Computed values

According to HSE06, As2Cs2Se6Sn (space group P-3) has a calculated least direct gap of 1.07 eV and a calculated band gap with spin-orbit coupling of 0.97 eV.

At the r²SCAN+rVV10 level, a (011)-oriented surface of MoPb4Sn11Te16 (space group I4/mmm) shows a surface energy of 0.35 J/m2.

According to r²SCAN, the (10-11) surface of Er2Zr3Sn4 (space group P63/mcm) has a work function of 3.73 eV.

According to DD-r²SCANH with spin-orbit coupling, AgCdCuS4Si (space group I-4) has an excess of the least direct gap over the band gap by DD-r2SCANH of 0.00 eV.

According to r²SCAN+rVV10, neutral V_N in Ca2N2Pt (space group I4/mmm) (N-rich) has a formation energy of 1.67 eV.

According to r²SCAN, a (102)-oriented surface of BiO2Sc2 (space group I4/mmm) has a surface energy of 0.83 J/m2.

At the RPBE level, a (111)-oriented surface of L12 Ir3Ti (slab: large) shows an adsorption energy of H by RPBE of -0.625 eV.

According to HSE06+D3, ordered LiIn0.5Al0.5Te2 (space group I-4) has a volume of 29.4 Å³/atom.

According to r²SCAN, Al32CLa8Ni16Zn8 (space group Fmmm) (non-spin-polarized) has a formation energy of -0.53 eV/atom.

According to r²SCAN+rVV10, HfSbSc (space group P4/nmm) has a volume of 22.6 Å³/atom.

According to r²SCAN+rVV10, a (010)-oriented surface of B3C2Hf4 (space group Cmcm) has a surface energy of 2.41 J/m2.

At the r²SCAN level, Ge2Y (space group Cmmm) shows a density of 6.07 g/cm³, an energy above competing phases of 75 meV/atom, a cohesive energy of 4.57 eV/atom and a states at Fermi level of 0.28 per eV per atom.

At the r²SCAN level, Ni5Si3 (space group P63/mcm) shows a mean energy of a set of vacancies of 0.62 eV.

At the r²SCAN level, a (110)-oriented surface of LaPtSi (space group P213) shows a surface energy of 1.29 J/m2.

At the r²SCAN level, clinokurchatovite B2CaMgO5 shows a density of 3.01 g/cm³, an energy above competing phases of -8 meV/atom and a cohesive energy of 6.34 eV/atom.

At the r²SCAN level, FeCo3Ge (space group Cmcm) shows a density of 8.85 g/cm³, an energy above competing phases of 37 meV/atom, a cohesive energy of 4.67 eV/atom and a states at Fermi level of 0.52 per eV per atom.

At the HSE06 level, ordered CaZr0.75Ti0.25O3 (space group P-1) shows a formation energy of -3.37 eV/atom.

According to r²SCAN, GaGeSr (space group P63/mmc) has a volume of 24.9 Å³/atom.

At the r²SCAN level, a (11-22)-oriented surface of BiPd2Te (space group P-6m2) shows a work function of 4.42 eV.

At the r²SCAN level, a (11-22)-oriented surface of Ga2La (space group P6/mmm) shows a surface energy of 1.12 J/m2.

According to r²SCAN, Ra12CaAu7 (space group R-3) has a volume of 50.3 Å³/atom.

At the r²SCAN level, Hf3NbCo8 (space group R3m) shows a largest atomic moment of 1.45 μB, a magnetisation of 0.67 T, a size of the spin polarisation at Fermi level of 29 % and a lead of parallel spins over the best other order of 11 meV per magnetic atom.

According to r²SCAN, Ti4MoC5 (space group R-3m) has a bulk modulus of 282 GPa.

At the r²SCAN level, ordered LiBr0.5Cl0.5 (space group R-3m) shows a bulk modulus of 31 GPa.

According to r²SCANh, Zn12W11SeO48 (space group C2) has a formation energy of -2.02 eV/atom.

According to r²SCAN, a (210)-oriented surface of CaO2 (space group Pa-3) has a surface energy of 0.88 J/m2.

According to HSE06, ordered Mg0.2Cd0.8Se (space group P3m1) has a calculated least direct gap of 1.71 eV and a calculated band gap with spin-orbit coupling of 1.58 eV.

According to r²SCAN, a (11-21)-oriented surface of LaNi2Rh3 (space group P6/mmm) (non-spin-polarized) has a surface energy of 1.93 J/m2.

According to r²SCAN+rVV10, CsCl2F (space group P4/mmm) has a magnetic moment of 0.00 μB/atom.

According to r²SCAN, B2MgO6Pb2 (space group C2/m) has a shear modulus of 24 GPa and a Young's modulus of 65 GPa.

When Cd2ZnSe3 (alloy, P63mc) is measured, the band gap is 1.99 eV (295 K, photoluminescence). At the an optimally tuned hybrid with spin-orbit coupling level, Cd2ZnSe3 (space group Imm2) shows a calculated band gap of 2.05 eV.

According to r²SCAN+rVV10, KTe2Y (space group R-3m) has a volume of 35.0 Å³/atom.